{"formula": "MnPtFe6", "sg": "P4/mmm", "xc": "MACE-MPA-0 (machine-learned potential)", "incompressibility [GPa]": 131}
{"formula": "NbP", "sg": "P-6m2", "observed": "NbP (I41md): bulk modulus = 207 GPa (synchrotron XRD in a diamond anvil cell)", "xc": "DFT (PBEsol)", "incompressibility [GPa]": 199}